First-principles data

r²SCAN run on tetragonal intermetallic Sc3Ni2Ru [No. 123] finished: volume per atom = 15.8 Å3/atom
r2SCAN+rVV10 run on monoclinic C18H18N2S2 [No. 9] finished: volume per atom = 9.8 Å3/atom
r2SCAN+rVV10 run on C5H3AgN6 [P21/c] finished: volume per atom = 10.2 Å3/atom [measured: volume 10.72 Å³/atom (273 K, diffraction)]
r²SCAN run on hexagonal Ce2PdPtP2 (cerium palladium platinum phosphide) [No. 187] finished: volume per atom = 20.4 Å3/atom
r²SCAN run on tetragonal intermetallic Mg4IrZn [No. 140] finished: volume per atom = 19.1 Å3/atom
r2SCAN+rVV10 run on orthorhombic C7H3N3O4 [No. 60] finished: volume per atom = 10.4 Å3/atom
r²SCAN run on orthorhombic intermetallic Nb2Zn2Al [No. 65] finished: volume per atom = 15.8 Å3/atom
r²SCAN run on tetragonal intermetallic Sc3Co2Zn [No. 123] finished: volume per atom = 16.6 Å3/atom